Crystal, Symmetry, Case, observed, Method, Remark, Result
CrTaO4, Pmn21, "(100) surface, 4.5 Å film", -, DFT (PBEsol), -, mean nearest-neighbour distance 1.822 angstrom; slab thickness between the outermost nuclei 5.894 angstrom; shortest nearest-neighbor distance 1.734 angstrom
Si3CGe2, P3m1, "neutral C on the Ge site (site 2 of 2), 24-atom cell", -, DFT (PBE), -, D(E) averaged from about 0.4 eV below to about 0.4 eV above EF 0.119 states/eV per atom
AlGaMgO4, R3m, "neutral Al on the Ga site, 28-atom cell", -, DFT (PBE), -, computed maximum bandgap in the neighbourhood of the Fermi energy 2.902 eV; computed energy gap between occupied and unoccupied states 2.902 eV
TaWS4, P-6m2, "Sb at the W position, 1 in 4", -, SCAN, doubtful: it includes the strain energy of another functional's geometry, energy of substitution 4.73 eV
InGaAlAs3, -, "(10-10) film, about 7 Å thick (on the ordered crystal's own axes), with P for the outermost As", -, HSE03, -, electron affinity χ 3.85 eV
GaBiSb6Se4Te8, -, freestanding sheet, -, DFT (PBEsol), doubtful, ionization potential (IP) 5.01 eV
face-centered cubic palladium (111) surface, -, 13.4 Å film, "work function = 5.67 eV ((111) face, from a review of measurements)", DFT (PBE), -, work function 5.19 eV
Si2CGe (11-20) surface, R3m, 3.5 Å film, -, DFT (PBE), -, electron affinity χ 4.17 eV
Li4Si2PN3, Amm2, -, -, PET-OMat-S (machine-learned potential), -, ω_max(Γ) of the simulation cell 1177 cm⁻¹
HfTiGe2Si2, C2, -, -, RPBE, doubtful: it includes the strain energy of another functional's geometry, formation energy -0.38 eV per atom
In3P2Sb (11-20) surface, P3m1, 8.7 Å film, -, DFT (PBE), -, electron affinity χ 3.99 eV
Ga2AlAs2Sb (100) surface, Pmn21, 6.2 Å film, -, DFT (PBEsol), -, mean nearest-neighbour distance 2.488 angstrom; slab thickness between the outermost nuclei 4.799 angstrom; shortest nearest-neighbor distance 2.435 angstrom
InAl5As6, P3m1, "neutral In on the Al site (site 4 of 5), 48-atom cell, from the pure elements", -, SevenNet-0+D3(BJ) (machine-learned potential), -, E_form 0.54 eV
Ga3Al3As5Sb, P3m1, "neutral As vacancy (site 2 of 5), 48-atom cell", -, r²SCAN+rVV10, "doubtful: the moment doesn't fit the electron count, so bands are partly filled on this k-mesh", net spin magnetic moment per cell 0.770 Bohr magnetons; maximum local spin moment 0.051 Bohr magnetons
PbF2 (lead fluoride), -, "(001)-oriented film, about 8 Å thick, with Sn for the outermost Pb", -, DFT (PBEsol), -, ionization potential (IP) 6.38 eV
ZnGeN2, R3m, "(11-20) surface, 6.4 Å film", -, vdW-DF2, doubtful: it includes the strain energy of another functional's geometry, surface energy per unit area 1.18 J/m2